DFT results

bcc iridium
functional: GGA-PBE
volume: 15 Å³ per atom
observed: Ir (Fm-3m): volume = 14.15 Å³/atom (diffraction)

Sn3Si7 (I-4m2), -0.75% uniaxial strain along [001]
functional: GFN1-xTB (tight binding)
volume: 25 Å³ per atom

rock-salt indium(III) nitride (Fm-3m), -0.75% biaxial strain parallel to (001)
functional: SevenNet-0 (machine-learned potential)
volume: 13 Å³ per atom
observed: unstrained InN (P63mc): volume = 15.39 Å³/atom (diffraction)

Al7 As6 P1 (Imm2), -1% biaxial strain parallel to (001)
functional: GFN1-xTB (tight binding)
volume: 21 Å³ per atom

Eu1 Pb1 S2 (R-3m)
functional: GGA-PBE
volume: 26 Å³ per atom

AlB2-type zirconium diboride
functional: SCAN
volume: 10 Å³ per atom
observed: volume = 10.18 Å³/atom (diffraction)

O6 Pb2 Ru1 Zr1 (Fm-3m), at 8 GPa
functional: GGA-PBEsol
volume: 13 Å³ per atom

Mg1 O2 Sn1 (P4mm), at 2 GPa
functional: PBE+D3(BJ)
volume: 16 Å³ per atom